GGA-PBE gives Cu<sub>6</sub>InSn (No. 123) ((001)-plane biaxial strain: +1%) a theoretical band gap of 0.00 eV. GGA-PBE gives ordered Ge<sub>1.5</sub>Si<sub>1.5</sub>N<sub>4</sub> (No. 174) ((0001)-plane biaxial strain: +1.5%) a static dielectric constant of 9.2. HSE03 predicts that Na<sub>2</sub>MnFeF<sub>6</sub> (No. 12) (remark: not the ground state) has a theoretical band gap of 3.00 eV. GGA-PBEsol predicts that Pb<sub>4</sub>S<sub>2</sub>SeTe (No. 156) has an electron effective mass of 0.23 m_e. GGA-PBEsol predicts that NaMgAs (No. 129) (ε_[100] = -1.5%, uniaxial) has an energy relative to the unstrained cell of 1.379 meV/atom and a uniaxial stress, positive in tension of -1.145 GPa. HSE06@PBE predicts that SnSSe (No. 164) has a theoretical smallest direct gap of 1.827 eV. GGA-PBEsol predicts that Li4TaBiNb2O12 (R3) has a theoretical smallest direct gap of 2.109 eV. MACE-MPA-0 (machine-learned potential) gives RuCoNi (No. 107) (remark: without LO-TO splitting) a highest zone-center phonon of 217 cm-1. PBE+rVV10L gives FeNbO4 (Cmmm) a magnetic moment of 0.00 μB/atom. When SrHfO3 (cubic perovskite, Pm-3m) is measured, the band gap is 6.1 eV. vdW-DF predicts that tetragonal strontium hafnate (No. 140) has a theoretical band gap of 4.04 eV. GGA-PBE gives TiW<sub>2</sub>NbC<sub>4</sub> (No. 25) (external pressure of 5 GPa) a density of states within about 0.2 eV of the Fermi level of 0.605 states/eV per atom. As measured, unstrained SrBiO3 (P21/c) has a volume of 15.38 Å³/atom (diffraction). PET-OMAD-S (machine-learned potential) gives monoclinic SrBiO<sub>3</sub> ((001)-plane biaxial strain: +3%) a volume of 15.9 Å³/atom.